Computed values

Formula  Space group  Case  measured  Method  Remark  V/N [Å³/atom]
cubic ordered Mg0.5Cd0.5Ag  Fm-3m, no. 225  -  volume 18.29 Å³/atom (diffraction)  DFT (PBEsol)  -  17.8
B1 indium nitride  -  -  InN (P63mc): volume 15.39 Å³/atom (diffraction)  DFT (LDA)  -  12.5
rhombohedral Ni4CoSi10  R-3m, no. 166  -3% strain applied along the [0001] axis  -  MACE-MPA-0 (machine-learned potential)  -  13.2
Al3PAs2  Imm2  +1% uniaxial strain along [100]  -  revPBE  -  23.1
trigonal ordered Sn0.25Ge0.75  P3m1, no. 156  under biaxial strain of +1.6% in the (0001) plane  -  GFN1-xTB (tight binding)  -  26.7
tetragonal WNbSr2O6  P4/m, no. 83  at p = 8 GPa  -  DFT (LDA)  -  12.0
tetragonal ordered Cd0.5Zn0.5Te  P-4m2, no. 115  +0.8% strain applied along the [001] axis  -  Stillinger-Weber (force field)  -  31.1
hexagonal TaC (tantalum carbide)  P63/mmc, no. 194  -  TaC (Fm-3m): volume 11.04 Å³/atom (diffraction)  DFT (PBE)  -  13.1
monoclinic ordered Hf0.25Zr0.25Ti0.5O2  Pm, no. 6  -  -  CHGNet 0.3.0+D3(BJ) (machine-learned potential)  -  11.6
rhombohedral Mn2PCl  R-3m, no. 166  at p = 1.5 GPa  -  PET-OMat-S (machine-learned potential)  doubtful: it relaxed to a cell whose proportions differ from the given one's by over 8%  16.4
Ti8CN3  C222  +1.2% biaxial strain in the (001) plane  -  DFT (LDA)  -  12.5
monoclinic Zn3Cd2MgO6  Cm, no. 8  at p = 5 GPa  -  DFT (PBEsol)  -  12.7
tetragonal Cu3Ba2LuO6  P4/mmm, no. 123  -  volume 14.55 Å³/atom (diffraction)  r²SCAN+D4  -  14.4
monoclinic ordered KSn0.5Ge0.5Cl3  Pm, no. 6  under biaxial strain of -1.5% in the (100) plane  -  PET-OMAD-S (machine-learned potential)  -  28.8
trigonal ordered Ge0.25Si0.75  P3m1, no. 156  -  -  DFT (PBE)  -  21.3
tetragonal Ti2CO2  I-4m2, no. 119  at p = 8 GPa  -  DFT (PBE)  -  11.8
Zr2CN  P4/mmm  -  -  CHGNet 0.3.0 (machine-learned potential)  -  12.7
rhombohedral Ge2BiSbS5  R3m, no. 160  -  -  rev-vdW-DF2  -  23.4
orthorhombic PbGe9  Imm2, no. 44  -  -  GFN1-xTB (tight binding)  -  25.7
trigonal ordered GaSe0.625S0.375  P3m1, no. 156  -  -  PET-OMat-S+D3(BJ) (machine-learned potential)  -  23.3
rock salt yttrium arsenide  Fm-3m, no. 225  -  volume 24.21 Å³/atom (diffraction)  DFT (r2SCAN)  -  24.7
cubic BiAg3  Pm-3m, no. 221  -  -  DFT (PBE)  -  21.0
monoclinic VTaTiSi6  P2, no. 3  under biaxial strain of -1% in the (100) plane  -  PET-MAD-S 1.6 (machine-learned potential)  -  13.3
tetragonal V4TiSi3  I4/mcm, no. 140  -  -  revTPSS  -  13.1
rhombohedral NiRu  R-3m, no. 166  under biaxial strain of +1.6% in the (0001) plane  -  PW91  -  12.8
Ga3PAs2  Cm  Imm2 order  -  GFN1-xTB (tight binding)  -  23.5
trigonal HgPb2Se3  P-3m1, no. 164  at p = 6 GPa  -  AM05  -  24.4
rock salt cesium chloride  -  -  volume 43.24 Å³/atom (diffraction)  PET-OMat-S (machine-learned potential)  -  44.4
tetragonal Mo2Ti  I4/mmm, no. 139  -  -  DFT (r2SCAN)  -  15.7
Ta3Nb3Br16  Cm  -  -  rev-vdW-DF2  -  25.7
LiMgAuSn  F-43m  -  volume 16.89 Å³/atom (diffraction)  DFT (PBEsol)  -  18.0
cubic CoFe2O4 (cobalt ferrite)  Fd-3m, no. 227  -  -  PET-OMat-S (machine-learned potential)  -  11.2